Computed values

Q: What does DFT-LDA give for hexagonal iron monogermanide [P6/mmm]?
A: The mean atomic volume is 13 Å³ per atom.
Experiment gives FeGe (P213) a volume of 12.89 Å³/atom (diffraction).

Task: estimate the optPBE-vdW result for HfPdAg [I4mm] (-0.5% axial strain in the [110] direction).
Answer: mean atomic volume 18 Å³ per atom